Compound & Space group & Case & Theory & Remark & Result & expt. \\
\hline
LuNbO4 & Cmmm & - & HSE06@PBE & - & calculated band gap Eg 4.24 eV & - \\
PbBi2Se4 & - & two-dimensional crystal & HSE06+D3(BJ) & - & calculated minimum direct energy gap 1.557 eV & - \\
Zr3WMo2N6 & P3m1 & pressure: 10 GPa & r2SCAN & - & average DOS within approximately ±0.4 eV of the Fermi level 0.408 states/eV per atom & - \\
zinc-blende GaAs & - & - & LAK & - & atomic volume 23.9 Å^3/atom & volume = 22.59 Å³/atom (diffraction) \\
zircon-type LuVO4 & I41/amd & - & PBEsol & without LO-TO splitting & maximum zone-center phonon frequency (no LO-TO splitting) 905 1/cm & highest zone-centre phonon = 900 cm⁻¹ (single crystal, polarized micro-Raman spectroscopy) \\
cubic double perovskite Ba2YNbO6 & - & under uniaxial strain of -3% in the [111] direction & PBEsol & - & lowest zone-center optical phonon frequency (negative if imaginary) -115.2 1/cm & - \\
Ir & Fd-3m & - & CHGNet 0.3.0 (machine-learned potential) & - & lowest zone-center optical phonon frequency (negative if imaginary) -92.48 1/cm & - \\
Pb2SbVO6 & P4/mmm & - & PBE & - & total magnetic moment per atom 0.16 Bohr magnetons per atom & - \\
TiSnTe4 & P2/m & under uniaxial strain of -1% in the [010] direction & vdW-DF-cx & - & average DOS within approximately ±0.2 eV of the Fermi level 0.533 states/eV per atom & - \\
ScPb2NbO6 & Amm2 & - & PBEsol & doubtful & electron effective mass 1.02 m₀ & - \\
TaVH & Cm & - & PBE & - & calculated band gap Eg 0.00 eV & - \\
GeSn5N8 & Pm & - & PBEsol & - & lowest zone-center optical phonon frequency (negative if imaginary) -70.41 1/cm & - \\